We ran PBE0@PBE on a 2D sheet of 2H-WSSe (1 layer) and found that its calculated Eg^dir is 2.986 eV. In the lab, WSSe (alloy, P63/mmc) shows an optical gap of 1.77 eV (1 layer, micro-photoluminescence peak).